Q: What does PBEsol give for VTaN$_2$ in P-6m2?
A: The lattice parameter a is 2.838 Å, the lattice parameter c is 5.490 Å, the crystal density is 11.27 g/cm3 and the average nearest-neighbor distance is 2.113 Å.

Task: estimate the PBEsol result for IrSe2 in P42/mnm.
Answer: enthalpy of formation -0.07 eV per atom

Q: What does PBE give for Na2O in Fm-3m?
A: The calculated band gap is 1.92 eV.

Task: estimate the r²SCAN result for alpha-W.
Answer: cell volume per atom 15.9 Å^3/atom
Measurements on W (Im-3m) find a volume of 15.85 Å³/atom (298 K, diffraction).

Q: What does PBEsol give for ordered Ga$_{0.5}$Al$_{0.5}$N in P3m1 (+2.4% biaxial strain in the (0001) plane)?
A: The bulk modulus K is 168 GPa.

Task: estimate the PBE result for δ-TiH$_2$ (at 2 GPa) (remark: without LO-TO splitting).
Answer: highest Γ-point phonon frequency 1304 cm⁻¹

Task: estimate the PBE+D3(BJ) result for face-centered tetragonal In.
Answer: cell volume per atom 26.3 Å^3/atom
Experiment gives it a volume of 26.14 Å³/atom (diffraction).

Q: What does PBEsol give for Rh$_3$ScB in Pm-3m?
A: The cell volume per atom is 13.5 Å^3/atom.
In the lab, it shows a volume of 13.56 Å³/atom (diffraction).

Task: estimate the PET-OMat-S (machine-learned potential) result for Ga$_2$AgTi in P-6m2.
Answer: enthalpy of formation -0.20 eV per atom

Task: estimate the GW (G0W0@PBE) result for BN in F-43m (+1.5% uniaxial strain along [110]).
Answer: calculated minimum vertical band gap 10.75 eV
Experiment gives BN (hexagonal (layered), P63/mmc) a smallest direct gap of 6.42 eV (film, 300 K, photocurrent excitation spectroscopy).

Q: What does PBEsol give for W$_3$VN$_4$ in P-6m2?
A: The single-crystal elastic constant C33 is 795.3 GPa, the single-crystal elastic constant C44 is 163.9 GPa, the Poisson's ratio (Voigt–Reuss–Hill average) is 0.271, the longitudinal sound velocity v$_l$ (polycrystalline) is 6.888 km s⁻¹, the polycrystalline transverse sound velocity is 3.858 km s⁻¹ and the Debye temperature (elastic) is 600.3 K.

Task: estimate the PET-MAD-S 1.6 (machine-learned potential) result for RuMoCu$_2$ in P4/mmm.
Answer: minimum optical phonon frequency ω$_{min}$ at the Γ point (imaginary modes negative) 90.91 cm⁻¹

Q: What does PBEsol+D3(BJ) give for AlB2N3 in I-4m2 (remark: doubtful)?
A: The direction-averaged hole mass m$_h$ (harmonic mean) is 0.797 m_e.

Task: estimate the GW (G0W0@PBEsol) result for SrAs$_2$O$_6$ in P-31m.
Answer: calculated minimum vertical band gap 6.177 eV

Task: estimate the r²SCAN result for AlB2-type VB$_2$ (remark: without LO-TO splitting).
Answer: highest Γ-point phonon frequency 936 cm⁻¹

Task: estimate the PET-OMAD-S (machine-learned potential) result for TiW$_4$ in R-3m.
Answer: minimum optical phonon frequency ω$_{min}$ at the Γ point (imaginary modes negative) 151.2 cm⁻¹